When the point defect V$_\text{B}$[0] (site 2 of 4) in AlB$_4$InN$_6$ (Cm, No. 8) (simulation box of 36 atoms) is calculated with DFT-PBEsol, the theoretical largest gap near E$_F$ is 0.979 eV and the theoretical highest occupied to lowest unoccupied eigenvalue gap is 0.000 eV.
We ran optB88-vdW on the point defect Si$_\text{N}$ (4-fold site) in Ge$_2$N$_3$Na (Cmc2$_1$, No. 36) (1-in-18 replacement) and found that its theoretical largest gap near E$_F$ is 0.759 eV and its theoretical highest occupied to lowest unoccupied eigenvalue gap is 0.759 eV.
As measured, undoped O2Si (phase not stated) has a band gap of 9.0 eV (indirect). When the point defect Cu$_\text{i}$[0] in O$_2$Si (Pna2$_1$, No. 33) (simulation box of 24 atoms) is calculated with HSEsol (remark: doubtful), the theoretical largest gap near E$_F$ is 2.199 eV.
In the lab, undoped InPS4 (I-4) shows a band gap of 3.44 eV. When the point defect V$_\text{S}$[0] in InPS$_4$ (I$\bar{4}$, No. 82) (simulation box of 30 atoms) is calculated with DFT-HSE06, the theoretical largest gap near E$_F$ is 3.050 eV and the theoretical highest occupied to lowest unoccupied eigenvalue gap is 3.050 eV.
When the point defect As$_\text{Te}$ in MgTe$_2$Zn (P$\bar{4}$m2, No. 115) (1-in-16 replacement) is calculated with DFT-PBE, the theoretical largest gap near E$_F$ is 1.392 eV and the theoretical highest occupied to lowest unoccupied eigenvalue gap is 0.000 eV.
When the point defect P$_\text{C}$ (next to 1 Si and 3 Ti) in C$_2$SiTi (P6$_3$mc, No. 186) (1-in-16 replacement) is calculated with PBE0, the theoretical largest gap near E$_F$ is 1.058 eV and the theoretical highest occupied to lowest unoccupied eigenvalue gap is 0.000 eV.
When the point defect V$_\text{S}$[0] (next to 1 Bi and 1 Sb) in BiS$_3$Sb (C2, No. 5) (simulation box of 30 atoms) is calculated with DFT-PBEsol, the theoretical largest gap near E$_F$ is 0.732 eV and the theoretical highest occupied to lowest unoccupied eigenvalue gap is 0.732 eV.
Experiment gives Ge2SSe (alloy, Pnma) a band gap of 1.38 eV (polarised absorption and photoreflectance). We ran DFT-r2SCAN on Ge2SSe (Pmn21) and found that its theoretical largest gap near E$_F$ is 1.028 eV and its theoretical highest occupied to lowest unoccupied eigenvalue gap is 1.028 eV.
We ran DFT-PBE on the point defect Te$_\text{S}$ in a sheet of B$_6$C$_3$S$_2$Se (1-in-6 replacement) and found that its theoretical largest gap near E$_F$ is 0.906 eV and its theoretical highest occupied to lowest unoccupied eigenvalue gap is 0.906 eV.
In the lab, undoped HfO3Sr (cubic perovskite, Pm-3m) shows a band gap of 6.1 eV. When the point defect Ni$_\text{Hf}$ in tetragonal HfO$_3$Sr (1-in-8 replacement) is calculated with PBEsol+U, the theoretical largest gap near E$_F$ is 2.615 eV and the theoretical highest occupied to lowest unoccupied eigenvalue gap is 0.594 eV.
When the point defect W$_\text{Ta}$ in O$_4$ScTa (Cmmm, No. 65) (1-in-4 doping, with -3% equibiaxial strain parallel to (100), a {110} plane of the underlying tetragonal lattice) is calculated with rSCAN, the theoretical largest gap near E$_F$ is 1.700 eV and the theoretical highest occupied to lowest unoccupied eigenvalue gap is 0.591 eV.
In the lab, N4Sn3 (γ, spinel, Fd-3m) shows a band gap of 1.55 eV. When N$_4$Sn$_3$ (P31c, No. 159) is calculated with PBE0, the theoretical largest gap near E$_F$ is 2.236 eV and the theoretical highest occupied to lowest unoccupied eigenvalue gap is 2.236 eV.